Ga4Te2SeS (Cm) was studied in r²SCAN+D3(BJ), where its formation energy equals -0.53 eV/atom. Measurements on PdAl (phase not stated) find a formation enthalpy of -180 kJ/mol. Within SevenNet-l3i5 (machine-learned potential), PdAl (P213) is found to have a formation energy of -0.92 eV/atom. Co3Ni2Si10 (C2/m) was studied in PBE, where its formation energy equals -0.45 eV/atom. CrTiZrN3 (Imm2) was studied in MACE-MPA-0 (machine-learned potential), where its formation energy equals -1.26 eV/atom. Within PET-MAD-S 1.6 (machine-learned potential), HfTiVN3 (P3m1) is found to have a formation energy of -1.70 eV/atom. GeSiN2S (Cm) was studied in PBEsol+D3 (remark: doubtful: it includes the strain energy of another functional's geometry), where its formation energy equals -0.74 eV/atom. Within PBEsol, Cu3TaSeS3 (R3m) is found to have a formation energy of -0.60 eV/atom. Within PBEsol, Mg3CdHgSSe4 (Pm) is found to have a formation energy of -0.90 eV/atom. Pb2SnSe2Te (Imm2) was studied in PET-OMat-S (machine-learned potential), where its formation energy equals -0.46 eV/atom. Within PBE, TiMo (Cmmm) is found to have a formation energy of -0.07 eV/atom. Within PET-OMAD-S (machine-learned potential), CsCl-type LaHg is found to have a formation energy of -0.66 eV/atom. Within PW91, TaWN2 (Pmc21) (remark: doubtful: it includes the strain energy of another functional's geometry) is found to have a formation energy of -0.66 eV/atom. SnSb2S2Te2 (R-3m) was studied in LDA (remark: doubtful: it includes the strain energy of another functional's geometry), where its formation energy equals -0.19 eV/atom. In experiments on SrZrO3 (Pnma), the formation enthalpy is -1778.2 kJ/mol (298 K). Within PBEsol, tetragonal SrZrO3 (remark: doubtful) is found to have a formation energy of -3.41 eV/atom. Y2Ga4ScAlN8 (P3m1) was studied in revTPSS (remark: doubtful: it includes the strain energy of another functional's geometry), where its formation energy equals -0.85 eV/atom. Within PBEsol, AlIn3P2O10 (P1) is found to have a formation energy of -2.09 eV/atom. Within LDA, FePTe3 (R-3) (remark: doubtful: it includes the strain energy of another functional's geometry) is found to have a formation energy of -0.08 eV/atom. Within LDA, MnMoN2 (P63/mmc) is found to have a formation energy of -0.71 eV/atom. Sb4S3SeTe2 (Pm) was studied in LDA (remark: doubtful: it includes the strain energy of another functional's geometry), where its formation energy equals -0.20 eV/atom. Nb2ZrTiO8 (Pm) was studied in MACE-MPA-0 (machine-learned potential), where its formation energy equals -2.91 eV/atom. ScAl3N4 (Cm) was studied in SevenNet-l3i5+D3(BJ) (machine-learned potential), where its formation energy equals -1.53 eV/atom. Within PBEsol, Sr2ZrTiO6 (P4/m) is found to have a formation energy of -3.32 eV/atom. Ni2GeSi (Pmc21) was studied in r²SCAN+rVV10, where its formation energy equals -0.37 eV/atom. LaRhSi3 (I4mm) was studied in PBEsol, where its formation energy equals -0.90 eV/atom. Experimentally, ZrTiO4 (alloy, Pbcn) has a formation enthalpy of -2024 kJ/mol (298.15 K, oxide-melt solution calorimetry). Within PBE, ZrTiO4 (I41/amd) is found to have a formation energy of -3.19 eV/atom. Within PBEsol, RbKLa2Mg4O8 (I4/mmm) is found to have a formation energy of -2.47 eV/atom. Within LDA, Mg4CdO5 (Immm) is found to have a formation energy of -2.70 eV/atom. In2GaAlSb4 (P-4m2) was studied in SCAN (remark: doubtful: it includes the strain energy of another functional's geometry), where its formation energy equals -0.18 eV/atom. HfTiRuCu (P4mm) was studied in PBE (remark: doubtful: it includes the strain energy of another functional's geometry), where its formation energy equals -0.39 eV/atom. An atomically thin sheet of NbMoS4 (Cm) (thickness 1 layer) was studied in PBE (remark: doubtful: it includes the strain energy of another functional's geometry), where its formation energy equals -0.97 eV/atom. Na3S2O (P3) was studied in MACE-MPA-0+D3(BJ) (machine-learned potential), where its formation energy equals -1.14 eV/atom. Within LDA, Cu2BrCl (Cm) (remark: doubtful: it includes the strain energy of another functional's geometry) is found to have a formation energy of -0.43 eV/atom.